Calculated properties

HSE06@PBE predicts that a free-standing 2D crystal of rhombohedral GaInSeTe (R3m) (1 monolayer) (remark: doubtful) has a VBM depth below vacuum of 6.21 eV. GGA-PBEsol predicts that monoclinic ZnSiO3(001) surface (C2/m) (5.5 Å thin film) has a VBM depth below vacuum of 7.12 eV. LDA gives trigonal tin silicide SnSi3(11-20) surface (P3m1) (hydrogen-terminated film, 12.2 Å thick) a VBM depth below vacuum of 4.55 eV. GGA-PBEsol gives the (001) surface of orthorhombic LaScO3 (Pnma) (5.6 Å film) a VBM depth below vacuum of 5.60 eV. GGA-PBEsol predicts that the (11-20) surface of wurtzite CdS (P63mc) (8.3 Å film) has a VBM depth below vacuum of 6.12 eV. In the lab, CdS (P63mc) shows an ionisation energy of 7.26 eV (photoemission). GGA-PBEsol predicts that hexagonal CdSe(11-20) surface (4.3 Å thin film) has a VBM depth below vacuum of 5.89 eV. Experimentally, CdSe (P63mc) has an ionisation energy of 6.62 eV (photoemission). PBE0@PBE predicts that the (001) surface of rock-salt AgCl (Fm-3m) (5.4 Å film) has a VBM depth below vacuum of 7.21 eV. Experimentally, AgCl (Fm-3m) has an ionisation energy of 7.55 eV (UPS). GGA-PBE gives trigonal lutetium fluoride LuF3(11-20) surface (P-3m1) (5.8 Å thin film) a VBM depth below vacuum of 7.76 eV. rSCAN gives antifluorite Na2Se(110) surface (Fm-3m) (19.4 Å thin film) a VBM depth below vacuum of 4.87 eV. HSE06@PBE gives a free-standing 2D crystal of hexagonal indium telluride InTe (P6_3/mmc) (3 monolayers) a VBM depth below vacuum of 5.12 eV. PBEsol+D3(BJ) predicts that a free-standing 2D crystal of trigonal beryllium chloride BeCl2 (P-3m1) (1 monolayer) has a VBM depth below vacuum of 7.51 eV. PBE+D3(BJ) predicts that a free-standing 2D crystal of monoclinic BiSb3Se2Te4 (Cm) (2 monolayers) (remark: doubtful) has a VBM depth below vacuum of 4.80 eV. PW91 gives rhombohedral cesium potassium bromide CsKBr2(11-20) surface (R-3m) (5.0 Å thin film) a VBM depth below vacuum of 5.71 eV. HSE06@PBE predicts that a free-standing 2D crystal of monoclinic Bi3SbTe6 (Pm) (2 monolayers) has a VBM depth below vacuum of 5.01 eV. GGA-PBEsol predicts that zincblende MgSe(110) surface (4.2 Å thin film) has a VBM depth below vacuum of 6.48 eV. GGA-PBE gives the (010) surface of GaAl3PAs3 (Cm) (10.0 Å film) a VBM depth below vacuum of 5.31 eV.